Simulation summary

Crystal & Symmetry & Case & Method & Remark & Result & lab value \\
\hline
ZrIn2Cl6 & P-31m, No. 162 & at p = 3 GPa & HSE06 hybrid DFT & - & calculated energy gap 2.26 eV & - \\
Pt3Co & Pm-3m, No. 221 & +1% (110) biaxial strain & MEAM (force field) & - & atomic volume 14.5 Å3/atom & unstrained Pt3Co (Pm-3m): volume 14.06 Å³/atom (diffraction) \\
double perovskite NbAlSr2O6 & - & +3.6% [111] uniaxial strain & r2SCAN meta-GGA & - & atomic volume 12.1 Å3/atom & - \\
ordered Cs0.25Rb0.75Na0.5Li0.5Te & Fmm2, No. 42 & - & SCAN & doubtful: it includes the strain energy of another functional's geometry & enthalpy of formation -1.18 eV atom⁻¹ & - \\
Fe2Y4Cd3 & P2/m, No. 10 & ↑↓↑↓ spin stacking of (010) planes & HISS & - & calculated energy gap 0.00 eV & - \\
Cu3CS4 & I-42m, No. 121 & ε = +1% along [001], all other strain components zero & HISS & doubtful: the average over energy may be far from the value at the Fermi level itself, and can even change the other way & average DOS within approximately ±0.2 eV of the Fermi level 0.548 states/eV per atom & - \\
AuPdV & Pmmm, No. 47 & - & r2SCAN meta-GGA & - & atomic volume 15.0 Å3/atom & - \\
ScSmSi & I4/mmm, No. 139 & +2.4% (100) biaxial strain & DFT (PBEsol) & - & calculated energy gap 0.00 eV & - \\
La2BaO2 & I4/mmm, No. 139 & - & DFT (PBEsol) & - & atomic volume 32.9 Å3/atom & - \\
CdAuKTe2 & P2/c, No. 13 & - & r2SCAN meta-GGA & - & hole effective mass (harmonic mean over directions) 0.605 m_e; G_VRH 5.26 GPa; modulus of elasticity (Hill average) 14.29 GPa; Poisson's ratio (Voigt–Reuss–Hill average) 0.358; longitudinal sound velocity v_l (polycrystalline) 2.035 km/s & - \\
PtSnS4 & P-4m2, No. 115 & - & TPSS & doubtful: it includes the strain energy of another functional's geometry & enthalpy of formation -0.39 eV atom⁻¹ & - \\
orthorhombic SnTi3 & - & -4.5% (001) biaxial strain & AM05 & - & atomic volume 16.2 Å3/atom & - \\
Mg4CuGa & I422 & +2.4% biaxial strain in the (110) plane & r2SCAN meta-GGA & - & average DOS within approximately ±0.2 eV of the Fermi level 0.327 states/eV per atom; average in-plane stress (tensile positive) 2.658 GPa & - \\
TiP4 & Cmmm, No. 65 & - & PBEsol+DMFT & - & calculated energy gap 0.00 eV & - \\
ordered Hf0.25Zr0.75Se3 & Cm, No. 8 & - & HSE06+D3 & - & calculated smallest direct gap 1.391 eV & - \\
HgZr4Hf & P4/mmm, No. 123 & keeping the HfZr4Zn lattice & r2SCAN meta-GGA & - & average DOS within approximately ±0.2 eV of the Fermi level 1.240 states/eV per atom; G_VRH 26.66 GPa; modulus of elasticity (Hill average) 74.06 GPa; elastic modulus C11 158.1 GPa; elastic modulus C12 63.15 GPa; elastic modulus C13 115.6 GPa & - \\
Al4Y3GdO12 & Pm, No. 6 & - & SevenNet-0 (machine-learned potential) & without LO-TO splitting & highest Γ-point phonon frequency 700 1/cm & - \\
Cd3SbBr3 & Pm, No. 6 & - & DFT (PBEsol) & - & atomic volume 36.4 Å3/atom & - \\
Ta2NbB6 & R-3m & - & r2SCAN meta-GGA & - & density ρ 10.45 g/cm^3; mean nearest-neighbour (NN) spacing 2.002 Å; unit-cell edge length a 5.359 Å; c-axis length 9.957 Å; average distance from the Ta site to its 12 nearest neighbors 2.438 Å & - \\
Ca2Mg2AgAu3Zn2 & C2 & - & r2SCAN meta-GGA & - & average distance from the Ca site to its 8 nearest neighbors 3.161 Å & - \\
B8 MgTe & - & +2% [11-20] uniaxial strain & DFT (PBEsol) & - & electron band mass 0.28 m_e & - \\
KSmTe2 & R-3m & - & MS-PBEl & - & net magnetization 1.25 μ_B/atom & - \\
Ti5Ge & P-62m, No. 189 & - & DFT (PBEsol) & - & enthalpy of formation -0.26 eV atom⁻¹ & - \\
Mn2CaSb2 & P-3m1, No. 164 & +1% (0001) biaxial strain & LDA (VWN) & not the ground state & average DOS within approximately ±0.2 eV of the Fermi level 1.162 states/eV per atom; degree of spin polarisation around E_F -40.82 %; largest on-site spin moment 2.801 μ_B & unstrained Mn2CaSb2 (trigonal CaAl2Si2-type, P-3m1): ordered moment 2.8 μB (for Mn, neutron diffraction) \\
FeMnCo2Pt8 & P-31m & - & PBEsol+DMFT & - & long-time d-shell moment in the paramagnet (maximum over sites) 3.872 μ_B; maximum instantaneous local moment of a d shell 3.987 μ_B & - \\
Ta2Si5C7 & R3m & - & PET-OMat-S (machine-learned potential) & - & G_VRH 100.7 GPa; modulus of elasticity (Hill average) 257.7 GPa; elastic modulus C11 373.6 GPa; elastic modulus C12 94.01 GPa; elastic modulus C13 100.5 GPa; elastic modulus C33 422.2 GPa & - \\
CuHg6 & R-3m, No. 166 & - & PET-MAD-S 1.6 (machine-learned potential) & without LO-TO splitting & highest Γ-point phonon frequency 121 1/cm & - \\
6R-TaSe2 & - & +0.5% (0001) biaxial strain & DFT-LDA & - & average DOS within approximately ±0.2 eV of the Fermi level 0.646 states/eV per atom & - \\
MnP-type PdGe & - & -3.6% (001) biaxial strain & WC & - & average DOS within approximately ±0.2 eV of the Fermi level 0.316 states/eV per atom & - \\
Si5C2Ge3 & R3m & - & GAM & - & average DOS within approximately ±0.2 eV of the Fermi level 0.105 states/eV per atom & - \\
ScInO3 & Pmn21 & on the lattice of YScO3 & DFT (PBEsol) & - & electron band mass 0.31 m_e & - \\
B2PN & I-42d & - & PET-MAD-S 1.6 (machine-learned potential) & - & enthalpy of formation -0.48 eV atom⁻¹ & - \\